First-principles data

Crystal  Space group  Case  experiment  Theory  Remark  Result
rhombohedral CsOsF6  R-3  -  a = 7.85 Å (powder XRD)  HSE06  -  density 4.609 g cm⁻³; ⟨dNN⟩ 2.045 Å; unit cell dimension a 8.123 Å; unit cell dimension c 8.268 Å; mean distance d_avg of the 12 nearest atoms from the Cs site 3.294 Å
monoclinic CdPb3Sn2Te6  Pm  at a pressure of 3 GPa  -  r2SCAN  -  atomic volume 31.0 Å^3/atom
tetragonal HfThF8  I-4m2  -  -  CAM-B3LYP+SOC  -  elastic stiffness constant C33 43.18 GPa; elastic stiffness constant C44 16.66 GPa; VRH Poisson's ratio 0.326; longitudinal sound speed in the polycrystalline material 3.816 km/s; transverse wave speed cT in a polycrystalline solid 1.941 km/s; θD^el 267.5 K
monoclinic CaGaTaO5  C2/c  -  -  r2SCAN  -  ΔEf -2.93 eV atom⁻¹
Cu2Ga2GeO6  C2/m  at 9 GPa  -  r2SCAN  without LO-TO splitting  ω_max(Γ) 766 cm^-1
MgBe5S2Te4  P3m1  +3% uniaxial strain along [0001], other dimensions held  -  PBEsol  -  theoretical direct gap Eg,dir 0.691 eV
tungstenite (WS2)  P6_3/mmc  at a pressure of 4.5 GPa  -  PBEsol on HSE06 bands + spin-orbit coupling  -  300 K electron mobility averaged over x, y and z 340.0 cm² V⁻¹ s⁻¹; basal-plane electron mobility at 300 K 327.9 cm² V⁻¹ s⁻¹; electron mobility parallel to c at 300 K 364.2 cm² V⁻¹ s⁻¹; hole mobility μh at 300 K (averaged over directions) 1569 cm² V⁻¹ s⁻¹; hole mobility within the (001) plane at 300 K 1950 cm² V⁻¹ s⁻¹; hole mobility along the c axis at 300 K 806.6 cm² V⁻¹ s⁻¹
orthorhombic ordered Al0.25In0.25Ga0.5OF  Amm2  -  -  vdW-DF2  -  ΔEf -2.49 eV atom⁻¹
tetragonal Ru2Al3  I4/mmm  under biaxial strain of -3% in the (110) plane  -  PBEsol+DMFT  -  largest paramagnetic-state d-shell local moment at long times 0.000 μB; largest instantaneous d-electron local moment 1.350 μB; mass enhancement m*/m 1.073
tetragonal BaAl2Ge2  I4/mmm  -  -  BEEF-vdW  doubtful: it relaxed to a cell whose proportions differ from the given one's by over 8%  ΔEf -0.40 eV atom⁻¹
hexagonal Ti4C2PSe  P-6m2  -  -  PBEsol+DMFT  -  largest paramagnetic-state d-shell local moment at long times 0.115 μB; largest instantaneous d-electron local moment 1.557 μB; mass enhancement m*/m 1.144
SrTaNO2  P4mm  -  SrTaNO2 (alloy, I4/mcm): band gap = 2.2 eV  HSE06  doubtful: two programs disagree under PBEsol  theoretical VBM–CBM gap 2.64 eV
tetragonal NbSe4  P4/mcc  -  -  HSE06  -  theoretical VBM–CBM gap 0.00 eV
trigonal AuCuAg  P3m1  -  -  MACE-MPA-0 (machine-learned potential)  -  ΔEf 0.04 eV atom⁻¹
KMgSbCl6  P312  -  -  PET-MAD-S 1.6 (machine-learned potential)  -  ΔEf -1.69 eV atom⁻¹
rhombohedral Zr3Nb3N4  R32  same cell size and shape as Zr3Mo3N4  -  SG4  -  density of states N(E) averaged over approximately EF ± 0.2 eV 0.500 states/eV per atom
monoclinic Ag2CdSiSeTe3  Cm  -  -  PBEsol  -  lowest zone-center optical phonon frequency (negative if imaginary) 27.36 cm^-1
rhombohedral MgSnSe2  R-3m  -  -  HSE12  -  theoretical VBM–CBM gap 0.91 eV
triclinic ordered InSe2.5S0.5  P1  -  -  rVV10  -  lowest zone-center optical phonon frequency (negative if imaginary) 34.54 cm^-1
Mg2ZnO3  I4/mmm  +2.4% uniaxial strain along [110]  -  GW (G0W0@r2SCAN)  -  theoretical direct gap Eg,dir 5.677 eV
cubic AgCuSi  F-43m  -  -  optB88-vdW  -  density of states N(E) averaged over approximately EF ± 0.2 eV 0.379 states/eV per atom; Fermi velocity averaged over the Fermi surface 10.78 10⁵ m/s
tetragonal Hf2RhAu3  P4mm  +1% strain along [110], no Poisson relaxation  -  HISS  -  theoretical VBM–CBM gap 0.00 eV
rhombohedral TiO3  R-3m  -  -  PBEsol  -  density of states N(E) averaged over approximately EF ± 0.4 eV 0.535 states/eV per atom; near-EF spin polarization -82.43 %; highest spin moment of any atom 0.676 μB
tetragonal Rh2AgGa3  P4/mmm  -  -  HSE06  doubtful: it relaxed to a cell whose proportions differ from the given one's by over 8%  theoretical VBM–CBM gap 0.00 eV